{"formula": "CsRbClI", "sg": "P4mm", "xc": "DFT (LDA)", "remark": "doubtful: it includes the strain energy of another functional's geometry", "formation energy [eV/atom]": -1.9}
{"formula": "Bi2TeI", "sg": "R-3m", "xc": "PBE+D3(BJ)", "volume [Å³/atom]": 37}
{"formula": "GaB5P3As3", "sg": "P3m1", "xc": "PET-OMAD-S (machine-learned potential)", "volume [Å³/atom]": 14}
{"formula": "HfAl2CaO6", "sg": "I-42m", "xc": "HSE06@PBE", "computed band gap [eV]": 5.0}
{"formula": "ReSeTe", "case": "sheet", "xc": "DFT (PBEsol)", "mean distance to the nearest neighbour [Å]": 2.563, "height between the outermost atoms [Å]": 3.191, "lattice constant a [Å]": 3.528, "mean distance from the Re site to its 6 nearest neighbours [Å]": 2.589}
{"formula": "B2 rhodium aluminide", "sg": "Pm-3m", "xc": "DFT (PBE)", "volume [Å³/atom]": 14}
{"formula": "SnGe3Se4", "sg": "Pm", "case": "uniaxial strain ε = -2% along [100]", "xc": "rev-vdW-DF2", "remark": "doubtful", "hole mass (harmonic mean over directions) [m_e]": 0.373}
{"formula": "rock-salt CsCl", "sg": "Fm-3m", "xc": "DFT (PBE)", "volume [Å³/atom]": 44, "experiment": "volume 43.24 Å³/atom (diffraction)"}
{"formula": "hafnium zirconate (HfZrO4)", "sg": "P21/m", "case": "constrained to the HfTiO4 lattice", "xc": "DFT (PBEsol)", "remark": "without LO-TO splitting", "highest zone-center phonon frequency [cm-1]": 907}
{"formula": "diarsenic tritelluride (As2Te3)", "case": "two-dimensional crystal", "xc": "HSE06@PBE", "ionization energy [eV]": 4.9}
{"formula": "Ca5OSe4", "sg": "I4/mmm", "xc": "DFT (PBEsol)", "computed smallest direct gap [eV]": 1.656}
{"formula": "TiNbC2", "sg": "P4/mmm", "xc": "DFT (PBE)", "formation energy [eV/atom]": -0.8}
{"formula": "Mn3S2Se", "sg": "I-4m2", "xc": "DFT (PBE)", "remark": "not the ground state", "volume [Å³/atom]": 24}
{"formula": "Al2In3Sb5", "sg": "C2", "case": "constrained to the Ga3Al2Sb5 lattice", "xc": "HSE06@PBE", "computed smallest direct gap [eV]": 1.782}
{"formula": "MoCaPb2O6", "sg": "Fm-3m", "xc": "PET-MAD-S 1.6 (machine-learned potential)", "remark": "without LO-TO splitting", "highest zone-center phonon frequency [cm-1]": 850}
{"formula": "SnS2O6", "sg": "Pa-3", "xc": "DFT (LDA)", "mean electron effective mass [m_e]": 0.34}
{"formula": "IrNi3Si8", "sg": "P4/mmm", "xc": "WC", "density of states within about 0.4 eV of the Fermi level [states/eV per atom]": 0.218}
{"formula": "BaCaTiSnO6", "sg": "I-4", "xc": "DFT (PBEsol)", "computed band gap [eV]": 2.9}
{"formula": "Nb5W3", "sg": "Cmm2", "xc": "DFT (LDA)", "density of states within about 0.2 eV of the Fermi level [states/eV per atom]": 0.900}
{"formula": "YScN2", "sg": "I41/amd", "case": "constrained to the ScInN2 lattice", "xc": "DFT (PBEsol)", "density of states within about 0.2 eV of the Fermi level [states/eV per atom]": 0.021}
{"formula": "MgAl2S4", "sg": "Fd-3m", "xc": "DFT (PBEsol)", "volume [Å³/atom]": 19, "experiment": "MgAl2S4 (Pnma): volume 19.10 Å³/atom (diffraction)"}
{"formula": "NbInS4", "sg": "Cmmm", "case": "under 4 GPa", "xc": "DFT (PBE)", "longest distance from In to its first shell of neighbours [Å]": 2.504, "change in volume [%]": -5.746}
{"formula": "HfSSe", "sg": "C2/m", "case": "sheared by +2.4% between the [010] and [100] axes", "xc": "PBE+D3(BJ)", "lowest optical phonon at the zone centre (negative if imaginary) [cm⁻¹]": 55.14}
{"formula": "GeBi2Sb2Te7", "sg": "P3m1", "case": "-1% biaxial strain in the (0001) plane", "xc": "DFT (LDA)", "computed smallest direct gap [eV]": 0.270}
{"formula": "4H-carborundum", "xc": "MEAM (force field)", "lowest optical phonon at the zone centre (negative if imaginary) [cm⁻¹]": 163.9}
{"formula": "Sc2InAlO6", "sg": "R3", "case": "R3 order with 23% unlike pairs", "xc": "rSCAN", "remark": "doubtful: it includes the strain energy of another functional's geometry", "formation energy [eV/atom]": -3.2}
{"formula": "MgNaBO3", "sg": "C2/c", "xc": "DFT (PBEsol)", "static dielectric constant": 8}
{"formula": "rutile MgF2", "sg": "P42/mnm", "case": "-0.8% uniaxial strain along [110]", "xc": "hybrid DFT (HSE06)", "computed smallest direct gap [eV]": 9.184, "experiment": "unstrained MgF2 (P42/mnm): band gap 12.4 eV (reflectance)"}
{"formula": "Cu5NiTb", "sg": "Pnma", "xc": "DFT (PBE)", "lattice constant a [Å]": 8.026, "lattice constant b [Å]": 4.981, "lattice constant c [Å]": 10.01}
{"formula": "ZnMg5O6", "sg": "C2/m", "case": "-1.2% equibiaxial strain in (001)", "xc": "PBE+D3", "mean electron effective mass [m_e]": 0.33}
{"formula": "Ga3In2P2As3", "sg": "Imm2", "case": "under 1 GPa", "xc": "DFT (PBEsol)", "lattice constant a [Å]": 4.023, "lattice constant b [Å]": 4.044, "lattice constant c [Å]": 28.72, "density [g/cm³]": 5.156, "mean distance to the nearest neighbour [Å]": 2.437, "shortest distance from Ga to its first shell of neighbours [Å]": 2.385}
{"formula": "MoZrN2", "sg": "P3m1", "xc": "DFT (LDA)", "density of states within about 0.4 eV of the Fermi level [states/eV per atom]": 0.425}